DFT results

We ran PBEsol on Al2 O5 Zn2 (space group P63/mmc, No. 194) and found that its hole mass (harmonic mean over directions) is 1.125 m_e.
We ran rev-vdW-DF2 on Re1 S1 Se1 (space group P63mc, No. 186) (under an applied pressure of 3 GPa) and found that its density of states within about 0.2 eV of the Fermi level is 0.715 states/eV per atom.
In the lab, PtS2 (P-3m1) shows a volume of 18.26 Å³/atom (diffraction). When PtS2 (space group P-3m1) is calculated with GFN1-xTB (tight binding), the volume is 16 Å³ per atom.
Measurements on Na6 Sn2 Zn1 (C2/m) find a volume of 28.26 Å³/atom (293 K, diffraction). When Na6 Sn2 Zn1 (space group C2/m, No. 12) is calculated with PBEsol, the volume is 28 Å³ per atom.
We ran MS2 on GaBN2 (space group R3m) (at 5 GPa) and found that its volume is 9 Å³ per atom.
When PtAgCuAl (space group Pmmm) is calculated with PET-MAD-S 1.6 (machine-learned potential), the lowest optical phonon at the zone centre (negative if imaginary) is 86.97 cm⁻¹.
We ran PBEsol on a sheet of Se1 Sn1 Te1 (fixed WSeTe cell) and found that its density of states within about 0.2 eV of the Fermi level is 0.358 states/eV per atom.
We ran r2SCAN on Al3 O6 Sc1 (space group R-3, No. 148) and found that its lowest optical phonon at the zone centre (negative if imaginary) is 182.5 cm⁻¹, its mean electronic relative permittivity is 3.318, its long-wavelength refractive index (mean over directions) is 1.822 and its birefringence (extraordinary less ordinary index) is -0.114.
We ran LDA on Mg5 S1 Se4 (space group R3m, No. 160) and found that its hole mass (harmonic mean over directions) is 0.542 m_e.
We ran PBE on Cs2AgInI6 (space group Fm-3m) and found that its density is 4.772 g/cm³, its mean distance to the nearest neighbour is 3.242 Å, its lattice constant a is 12.03 Å and its mean distance from the I site to its 2 nearest neighbours is 3.007 Å.
When As1 Ga6 P5 (space group P-4m2, No. 115) is calculated with HSE06@PBE, the computed smallest direct gap is 2.164 eV.
When Ge1 Si6 Sn1 (space group R3m, No. 160) is calculated with PBE, the lowest optical phonon at the zone centre (negative if imaginary) is 88.38 cm⁻¹.
We ran r2SCAN on KLaZr2O6 (space group I-42m) (at 4.5 GPa) and found that its computed band gap is 4.5 eV.
We ran PBEsol on Co3 Ge2 (space group P-6m2, No. 187) and found that its volume is 13 Å³ per atom.
When Lu1 Ta1 Y1 Zr1 (space group Pmm2, No. 25) is calculated with revTPSS, the density of states within about 0.2 eV of the Fermi level is 1.047 states/eV per atom and the mean Fermi velocity is 2.426 10⁵ m/s.
We ran TPSS on Hg5 Se1 Te4 (space group Imm2, No. 44) (remark: doubtful: it includes the strain energy of another functional's geometry) and found that its formation energy is -0.1 eV per atom.
When Cd1 Hg1 Te5 Zn3 (space group Cm, No. 8) (+2% axial strain in the [001] direction) is calculated with HSE06@PBE, the computed band gap is 1.4 eV.
We ran LAK on Lu2ScAlO6 (space group I4/m) (at 9 GPa) and found that its computed smallest direct gap is 4.200 eV.
When B2NP (space group P-6m2) (at 1 GPa) is calculated with LDA, the volume is 12 Å³ per atom.
When Mo1 S2 Se2 W1 (space group P-6m2, No. 187) (-4.5% biaxial strain in (0001), no Poisson relaxation) is calculated with LDA, the energy relative to the unstrained cell is 72.81 meV/atom and the mean in-plane stress, positive in tension is -15.40 GPa.
We ran PET-OMat-S (machine-learned potential) on Cr1 Mo2 N6 Ta3 (space group C2/m, No. 12) (-1.5% (001) biaxial strain) and found that its energy relative to the unstrained cell is 7.777 meV/atom and its mean in-plane stress, positive in tension is -8.513 GPa.
We ran r2SCAN on Al1 Bi1 Fe2 O6 (space group R3, No. 146) (fixed TiBiFe2O6 cell) and found that its net magnetic moment is 0.0 μB per atom.
We ran PBEsol on Al1 Ga3 N4 (space group P-4m2, No. 115) and found that its density is 5.445 g/cm³, its mean distance to the nearest neighbour is 1.927 Å, its lattice constant a is 3.161 Å, its lattice constant c is 8.916 Å and its mean distance from the N site to its 4 nearest neighbours is 1.934 Å.
We ran PBE on stannite-type Cu2MnSnS4 (+1.5% biaxial strain in (100), no Poisson relaxation) and found that its mean distance to the nearest neighbour is 2.373 Å, its shortest distance from Cu to its first shell of neighbours is 2.344 Å and its longest distance from Cu to its first shell of neighbours is 2.347 Å.
When MgZnGeSb2 (space group P-6m2) (at 1 GPa) is calculated with r2SCAN, the lattice constant a is 4.217 Å, the lattice constant c is 16.75 Å, the density is 5.224 g/cm³, the mean distance to the nearest neighbour is 2.642 Å, the shortest distance from Zn to its first shell of neighbours is 2.465 Å and the longest distance from Zn to its first shell of neighbours is 2.628 Å.
When Ag1 Au1 Rh2 (space group P2/m, No. 10) (fixed Pt2AuAg cell) is calculated with PBEsol, the computed band gap is 0.0 eV.
We ran PBE+D3(BJ) on In1 Se1 (space group R3m, No. 160) (-0.75% (0001) biaxial strain) and found that its strain normal to the (0001) plane is 0.579 %.
When In2Ga3Al3N8 (space group Pm) is calculated with PET-OMat-S (machine-learned potential), the lowest optical phonon at the zone centre (negative if imaginary) is 86.07 cm⁻¹.
We ran LDA on Se1 Te1 Zr1 (space group P-6m2, No. 187) (fixed MoSeTe cell) and found that its density of states within about 0.2 eV of the Fermi level is 0.784 states/eV per atom.
When Al1 Sb1 (space group Cmcm, No. 63) (+1.5% axial strain in the [010] direction) is calculated with PBEsol, the density of states within about 0.2 eV of the Fermi level is 0.353 states/eV per atom, the energy relative to the unstrained cell is 0.808 meV/atom and the uniaxial stress, positive in tension is 0.806 GPa.
We ran PBEsol on Ge2 N4 Si1 (space group Cc, No. 9) and found that its mean electron effective mass is 0.29 electron masses.
When LaCl3 (P63/m) is measured, the band gap is 7.0 eV. We ran PBE0@PBE on hexagonal LaCl3 (space group P63/m) and found that its computed smallest direct gap is 7.369 eV.